compound & symmetry & lab value & functional & bulk modulus B [GPa] \\
\hline
MgCaGeO4 olivine & - & - & r2SCAN & 105 \\
Al5Co6Ge & Cmmm, No. 65 & - & r2SCAN & 186 \\
Ag3LiO2 & Ibam, No. 72 & - & r2SCAN & 80 \\
kappa-AlCo3C & Pm-3m, No. 221 & - & r2SCAN & 223 \\
Ga15WGe4Sb8Te4 & Cm, No. 8 & - & r2SCAN+rVV10 & 54 \\
hexagonal MnSrO3 & P63/mmc, No. 194 & bulk modulus 136 GPa (4-layer polytype, powder, compression in nitrogen medium to 40 GPa) & r2SCAN & 142 \\
Mn4Sc3LuSi4 & Pm, No. 6 & - & r2SCAN & 90 \\
Zn7Pt4La3 & Immm, No. 71 & - & r2SCAN & 97 \\
HfCa6O8 & Fm-3m, No. 225 & - & r2SCAN+rVV10 & 112 \\
Mg4VO5 & R-3m & - & r2SCAN+rVV10 & 174 \\
MoHo2C2 & P42/mnm, No. 136 & - & r2SCAN & 155 \\
W3P & I-42m, No. 121 & - & r2SCAN & 309 \\
HT-PtTiGe & - & - & r2SCAN & 186 \\
PaC & Fm-3m & - & r2SCAN & 180 \\
AgCu2TaSe4 & P-42m & - & r2SCAN & 31 \\
Co2FeLu & R-3m, No. 166 & - & r2SCAN & 140 \\
Pd6CdZn3 & P21/m & - & r2SCAN & 155 \\
Sn8Cd3Be4TcP16 & I-4, No. 82 & - & r2SCAN & 72 \\
ordered Ge0.25Si0.75Te & Pm-3m, No. 221 & - & r2SCAN+rVV10 & 54 \\
MoScO4 & Pbcn, No. 60 & - & r2SCAN & 188 \\
CuSc2Si & P21/m, No. 11 & - & r2SCAN & 95 \\
SnIrU & P-62m, No. 189 & - & r2SCAN+rVV10 & 146 \\
IrPb2O6 & Pbcn, No. 60 & - & r2SCAN & 91 \\
Sb8Te3 & R-3m, No. 166 & - & r2SCAN & 27 \\
MoHfN2 & Pnma, No. 62 & - & r2SCAN & 306 \\
BaSiO3 & P21/c, No. 14 & - & r2SCAN+rVV10 & 78 \\
Bi2AuZr6 & P-62m, No. 189 & - & r2SCAN & 114 \\
Rh3Si4 & Pnma, No. 62 & - & r2SCAN & 196 \\
Mg2Si2As3P & C2 & - & r2SCAN & 69 \\
GaNi6Si & Fm-3m, No. 225 & - & r2SCAN & 222 \\
wurtzite-stannite SnHgAg2S4 & - & - & r2SCAN+rVV10 & 59 \\
La2TlI2 & R-3m, No. 166 & - & r2SCAN+rVV10 & 22 \\